Calculated properties

## wurtzite AlN with Ca on 16.7% of the cation sites and Si on 16.7% of the cation sites, stress-free, one quasi-random Al32Ca8Si8N48 cell
HSE06 results
remark: not checked against measurements
lattice constant a: 3.182 Å
lattice constant c: 5.077 Å

## anatase-phase TiO$_2$, +0.5% biaxially strained (112) film, C2/c structure, axes as in the parent anatase cell, taking a ≤ b
r²SCAN+rVV10 results
remark: not checked against measurements
lattice constant a: 3.778 Å
lattice constant b: 3.778 Å
lattice constant c: 9.555 Å
volume per formula unit: 34.08 Å³
largest deviation of a cell angle from 90°: 0.5 degrees

## Cu$_2$Al$_3$ in P$\bar{3}$m1
RPBE results
lattice constant a: 4.1766 Å
lattice constant c: 5.0885 Å
experiment: a = 4.106, c = 5.094 Å (powder)

## La–Y co-doped polar o-phase ZrO$_2$ (Pca2_1) with La on 6.25% and Y on 6.25% of cation sites, compensated by vacancies on 3.12% of O sites, fully relaxed, single Zr$_{28}$La$_2$Y$_2$O$_{62}$ SQS
r²SCAN results
remark: not checked against measurements; the polar phase is strongly distorted
lattice constant a: 5.284 Å
lattice constant b: 5.139 Å
lattice constant c: 5.176 Å

## LaSn$_2$ in Cmmm, a < c < b
r²SCAN results
lattice constant a: 4.516 Å
lattice constant b: 16.950 Å
lattice constant c: 4.661 Å

## rutile-structured TiO$_2$, (101) film strained 50% of the way to the lattice of RuO2, space group P21/c, the ideal rutile cell's axes
LDA results
remark: not checked against measurements
lattice constant a: 4.565 Å
lattice constant b: 4.491 Å
lattice constant c: 2.925 Å
volume per formula unit: 29.98 Å³
largest deviation of a cell angle from 90°: 0.5 degrees

## layered hexagonal phase of GaN with a lanthanum cation fraction of 33.3%, constrained to stay flat, in-plane cell vectors of the wurtzite phase's (0001) plane scaled by 0% biaxial strain, one special quasi-random Ga$_{32}$La$_{16}$N$_{48}$ cell
LDA results
remark: not checked against measurements
lattice constant a: 3.394 Å
lattice constant c: 5.923 Å

## polar o-Hf$_{0.5}$Zr$_{0.5}$O$_2$ with 6.25% of the cations replaced by Gd and 1.56% of the O sites left vacant as compensation, (111) film, equibiaxial strain -1%, one SQS realization, cell contents Hf$_{15}$Zr$_{15}$Gd$_2$O$_{63}$
r²SCAN+rVV10 results
remark: not checked against measurements
lattice constant a: 5.240 Å
lattice constant b: 5.043 Å
lattice constant c: 5.087 Å

## wz-Ga$_{0.75}$Sc$_{0.25}$N with a cation-site Al concentration of 16.7%, fully relaxed, single Ga$_{28}$Sc$_{12}$Al$_8$N$_{48}$ SQS
r²SCAN+rVV10 results
lattice constant a: 3.257 Å
lattice constant c: 5.150 Å

## wz-ZnO with a cation-site Be concentration of 25%, (0001) film, equibiaxial strain -1%, one SQS realization, cell contents Zn$_{36}$Be$_{12}$O$_{48}$
PBEsol results
remark: not checked against measurements
lattice constant a: 3.061 Å
lattice constant c: 5.036 Å

## zinc-blende Al$_{0.67}$Sc$_{0.33}$N doped with 12.5% Be on the cation sublattice and compensated by 4.17% vacancies on the N sublattice, fully relaxed, single Al$_{26}$Sc$_{16}$Be$_6$N$_{46}$ SQS
r²SCAN+rVV10 results
remark: not checked against measurements
lattice constant a: 4.505 Å

## NaCl-type Ga$_{0.75}$Sc$_{0.25}$N with Y substituting 2.08% of the cations, fully relaxed, single Ga$_{35}$Sc$_{12}$YN$_{48}$ SQS
LDA results
remark: not checked against measurements
lattice constant a: 4.271 Å